At the PBE+D3(BJ) level, rhombohedral Sb₂SeTe₂ in R3m (+0.8% equibiaxial strain in (0001)) shows a strain normal to the (0001) plane of -0.896 %.
At the RPBE level, trigonal Na₃Li₃Sb₂ in P3m1 shows a mean electron effective mass of 0.12 electron masses.
According to PBE, monoclinic TiAl₃N₄ in Pm (remark: doubtful: it includes the strain energy of another functional's geometry) has a formation energy of -1.24 eV per atom.
At the r2SCAN level, Ge2SiN4 in Cc (-2% uniaxial strain along [010]) shows a static dielectric constant of 10.2.
According to PBEsol, FeCo2CSn in P4/mmm (+3.38% shear strain between [001] and [110]) has a calculated band gap of 0.00 eV.
At the r2SCAN level, monoclinic Hf₂V₂CN₃ in C2/m (+1% equibiaxial strain in (100)) shows a lattice constant a of 10.24 Å, a lattice constant b of 3.125 Å, a lattice constant c of 5.360 Å, a density of 10.07 g/cm³, a mean distance to the nearest neighbour of 2.085 Å and a shortest distance from V to its first shell of neighbours of 2.017 Å.
According to PBEsol, tetragonal MgZn₄O₅ in I-4m2 (external pressure of 2.5 GPa) has a hole mass (harmonic mean over directions) of 0.640 m_e.
At the PET-OMat-S (machine-learned potential) level, orthorhombic BaSi₆N₈ in Imm2 shows a formation energy of -1.18 eV per atom.
At the PBEsol level, HfSiC2 in R3m (remark: doubtful) shows a mean electron effective mass of 0.45 electron masses.
At the PBEsol level, Sr2NBr in R-3m shows a lowest optical phonon at the zone centre (negative if imaginary) of 80.00 cm⁻¹, a mean electronic relative permittivity of 5.144 and a long-wavelength refractive index (mean over directions) of 2.268.
At the PBEsol level, ZrTaC2 in R-3m (+2% uniaxial strain along [0001], other dimensions held) shows a mean distance to the nearest neighbour of 2.266 Å, a shortest distance from Ta to its first shell of neighbours of 2.244 Å and a longest distance from Ta to its first shell of neighbours of 2.244 Å.
At the PBE level, double perovskite Cs₂NaYCl₆ shows a mean electronic relative permittivity of 2.693, a long-wavelength refractive index (mean over directions) of 1.641 and a birefringence (extraordinary less ordinary index) of 0.000.
According to vdW-DF2, anatase-type SnO₂ in I4₁/amd has a volume of 15.4 Å³ per atom. Measurements on SnO2 (P42/mnm) find a volume of 11.91 Å³/atom (diffraction).
At the optB88-vdW level, Hf2Ta2NbC5 in R-3m (+1% biaxial strain in the (0001) plane) shows a density of states within about 0.2 eV of the Fermi level of 0.263 states/eV per atom.
At the LDA level, triclinic ReSSe in P-1 (-2% equibiaxial strain in (001)) shows a calculated band gap of 1.09 eV. Measurements on unstrained ReSSe (alloy, P-1) find an optical gap of 1.39 eV (exciton peak in optical absorption).
At the optB86b-vdW level, Cd2HgS2Se in P3m1 (+0.8% biaxial strain in the (0001) plane) shows a calculated band gap of 0.00 eV.
According to PBE+U, orthorhombic KBa₂Ni₃O₆ in Fmmm has a net magnetic moment of 0.08 μB per atom.
At the GW (G0W0 from PBE) level, hexagonal InAlS₃ in P6₃/mmc shows a calculated band gap of 2.19 eV.
According to PBEsol, orthorhombic HfZr₂TaSi₄ in Pmmm has a lattice constant a of 3.788 Å, a lattice constant b of 4.686 Å, a lattice constant c of 7.594 Å, a density of 8.060 g/cm³, a mean distance to the nearest neighbour of 2.666 Å and a shortest distance from Zr to its first shell of neighbours of 2.707 Å.
According to PBE, MgPt3N3F3 in Pm has a volume of 13.9 Å³ per atom.
According to rVV10, triclinic Sn₄Si₄Te₉S₃ in P1 (remark: doubtful: the result may have an error that comes from the set-up or the analysis) has a mean distance from the Si site to its first shell of neighbours of 2.386 Å.
At the LDA level, hexagonal Na₆CSe in P-6m2 shows a formation energy of 0.20 eV per atom.
According to LDA, trigonal GaInNSb in P3m1 has a calculated band gap of 0.00 eV.
According to WC, Ag2Cu3InSn2 in Pm (+1.5% shear strain between [001] and [010]) has a density of states within about 0.2 eV of the Fermi level of 0.330 states/eV per atom.